First-principles data

Crystal & Symmetry & System & Method & Remark & Theoretical bandgap [eV] & lab value \\
\hline
Cl4 H2 Si2 & P2$_1$/c, No. 14 & +0.5% strain applied along the [001] axis & RS-DDH & - & 7.46 & - \\
Mg1 Pb3 Se4 & R$\bar{3}$m, No. 166 & - & DFT-HSE06 & - & 0.75 & - \\
Ag1 Cd5 & I4/mcm, No. 140 & - & DFT-HSE06 & - & 0.00 & - \\
Cu3As2O8 & P-1 & - & PBEsol+DMFT & not the ground state & 3.70 & - \\
Cd2 K2 Sr1 Te4 & C2/m, No. 12 & - & DFT-HSE06 & - & 2.09 & - \\
Au2 In3 P2 Sb3 & C2/m, No. 12 & - & PBEsol+D3 & - & 0.00 & - \\
Ca2 F1 O3 Sc1 & P4/nmm, No. 129 & cell parameters taken from Sr$_2$ScO$_3$F & GW (G₀W₀@r²SCAN) & - & 4.59 & - \\
Cd4 Pb1 S5 & R3m, No. 160 & - & DFT-HSE06 & - & 2.14 & - \\
Nb2NiAl3 & R-3m & - & DFT-r2SCAN & - & 0.00 & - \\
ordered GaP$_{0.8}$As$_{0.2}$ & R$\bar{3}$m, No. 166 & - & DFT-HSE06 & - & 0.00 & GaP0.8As0.2 (alloy, F-43m): band gap 2.2 eV (300 K) \\
Hf4SnS7Se3 & P3m1 & +2.4% uniaxial strain along [11-20] & B1WC & - & 1.26 & - \\
Bi2 Hg1 Sn1 & Fm$\bar{3}$m, No. 225 & under 1.5 GPa & DFT-HSE06 & - & 0.00 & - \\
Ca1 Co3 Ge3 O12 Si1 & R$\bar{3}$, No. 148 & - & DFT-PBEsol & - & 0.22 & - \\
Ag1 Ga1 Se4 Sn1 & Imma, No. 74 & - & DFT-HSE06 & doubtful & 0.60 & Ag1 Ga1 Se4 Sn1 (tetragonal): band gap 1.7 eV \\
Pt2 S2 Se4 Sn1 & P3m1, No. 156 & - & r²SCAN+rVV10 & - & 0.00 & - \\
Cd1 Mg2 Te4 Zn1 & Cm, No. 8 & -1.5% strain applied along the [001] axis & GLLB-SC & - & 2.43 & - \\
PdIn & Pm-3m & - & HSEsol & - & 0.00 & band gap 0 eV (B2, a metal, no gap) \\
scheelite SrWO$_4$ & I4$_1$/a, No. 88 & (110)-plane biaxial strain: -2.4% & DFT-HSE06 & - & 5.99 & - \\
Hg3 S1 Se2 & P3m1, No. 156 & cell parameters taken from Cd$_3$SSe$_2$ & TPSS & - & 0.00 & - \\
Pt2 Se6 Zr1 & C2/m, No. 12 & (001)-plane biaxial strain: -2.4% & vdW-DF-C09 & - & 0.48 & - \\
ZrNiSn half-Heusler & - & - & DFT-PBEsol & - & 0.50 & band gap 0.66 eV (half-Heusler, single crystal, ARPES) \\
antiferrodistortive SrTiO$_3$ & - & - & PBEsol0 & - & 4.06 & band gap 3.26 eV (perovskite, single crystal, 3 K, optical absorption) \\
C$_{10}$H$_{16}$N$_4$O$_4$ & P2$_1$/c, No. 14 & - & DSH & - & 7.11 & - \\
Pt3 S3 Se2 Te1 & P3m1, No. 156 & - & N12-SX & - & 0.00 & - \\